ZrNb6Au in Amm2 by PET-MAD-S 1.6 (machine-learned potential) → lowest optical phonon at the zone centre (negative if imaginary) 89.90 cm⁻¹
Al₃CuIrNiSc₃ in #189 by r2SCAN → volume 17 Å³ per atom
Fe₄GaIr₂Sn in #115 by HSEsol → volume 14 Å³ per atom
rorisite (CaClF) by PET-OMAD-S (machine-learned potential) → lowest optical phonon at the zone centre (negative if imaginary) 140.8 cm⁻¹
Mg₃N₄PbSr in #1, P1 ordered phase, 46% dissimilar pairs by HSE06 (remark: doubtful: a label or description may not fit the structure that was computed) → calculated band gap 1.4 eV
LiNbPt₂ in #123, -1% (001) biaxial strain by BEEF-vdW → volume 15 Å³ per atom
Co₈Ga₂InTi₂Zn₃ in #139 by WC → calculated band gap 0.0 eV
CuPd₂Sn₄ in #12 by MACE-MPA-0 (machine-learned potential) → bulk modulus 65 GPa
Gd₃Pb₇ in #65 by r2SCAN → formation energy -0.5 eV per atom
Ir₁₀TaTi in #47, +2% (001) biaxial strain by LDA → density of states within about 0.4 eV of the Fermi level 0.797 states/eV per atom
NbPb₂S₅Se in #156 by vdW-DF2 → density of states within about 0.2 eV of the Fermi level 0.382 states/eV per atom
Fr₂LiNaSe₂ in #115 by HSE06 → volume 33 Å³ per atom
C2H6Mg in P21/c by r2SCAN+D3(BJ)-ATM+SOC → mean electron effective mass 0.45 electron masses
Tl2SrZn2S4 in C2/m by HSE06 → calculated band gap 2.7 eV
TiTa3B4 in Pmm2, -2.4% uniaxial strain along [001] by r2SCAN → lattice constant a 3.140 Å, lattice constant b 3.286 Å, lattice constant c 8.455 Å, density 12.07 g/cm³, mean distance to the nearest neighbour 2.128 Å, shortest distance from Ta to its first shell of neighbours 2.384 Å
AsBaMn₂P in #107 by PBEsol → net magnetic moment 0.6 μB per atom
La4NiO8 in Cmmm by r2SCAN → lattice constant a 5.304 Å, lattice constant b 12.70 Å, lattice constant c 5.307 Å, density 6.894 g/cm³, mean distance to the nearest neighbour 2.093 Å, shortest distance from Ni to its first shell of neighbours 1.828 Å
Fe₄Ni₃ in #139, -3.6% uniaxial deformation along [001], cell otherwise fixed by PBEsol → largest spin moment on one atom 2.321 μB, energy relative to the unstrained cell 15.63 meV/atom, uniaxial stress, positive in tension -12.64 GPa
PtTe2 in P63mc by HSE06 → calculated band gap 0.0 eV [lab value: PtTe2 (1T monolayer, P-3m1): band gap 0.51 eV (monolayer, film, scanning tunneling spectroscopy)]
Cr3Si-type Nb₃Pt by r2SCAN+rVV10 → density of states within about 0.2 eV of the Fermi level 1.265 states/eV per atom
CuNdSi in #129 by r2SCAN → density of states within about 0.2 eV of the Fermi level 1.051 states/eV per atom, spin polarisation near the Fermi level 73.28 %, largest spin moment on one atom 2.840 μB
FrRbNaSb in P-3m1 by LAK (remark: doubtful) → hole mass (harmonic mean over directions) 3.066 m_e
ZrVPt2Se8 in P2/m by r2SCAN → net magnetic moment 0.1 μB per atom
IrPt₅TaW in #38, lattice fixed to that of TaWIrCo₅ by PET-OMat-S (machine-learned potential) → bulk modulus 803 GPa
Al₂GaLaZn in #107 by vdW-DF-C09 → formation energy -0.5 eV per atom
Al₃AsInSb₃ in #156 by MACE-MPA-0 (machine-learned potential) → formation energy -0.2 eV per atom
As₂CuMnY in #119 by r2SCAN (remark: not the ground state; doubtful: it relaxed to a cell whose proportions differ from the given one's by over 8%) → net magnetic moment 0.9 μB per atom
LiLuNiSn in #216 by PET-OMat-S (machine-learned potential) → bulk modulus 86 GPa
Cl in Pbca, at 6 GPa by r2SCAN+D3(BJ) → hole mass (harmonic mean over directions) 1.504 m_e
Ba₃In₂O₆ in #139, -2.4% (001) biaxial strain by PET-OMat-S (machine-learned potential) → volume 18 Å³ per atom [lab value: unstrained Ba3In2O6 (I4/mmm): volume 17.33 Å³/atom (diffraction)]
La2Cd2Ge in Cmcm, -1.5% uniaxial strain along [100] by r2SCAN → longest distance from Cd to its first shell of neighbours 2.787 Å
Ru₂TaTi in #51, +1.5% (010) biaxial strain by r2SCAN → calculated band gap 0.0 eV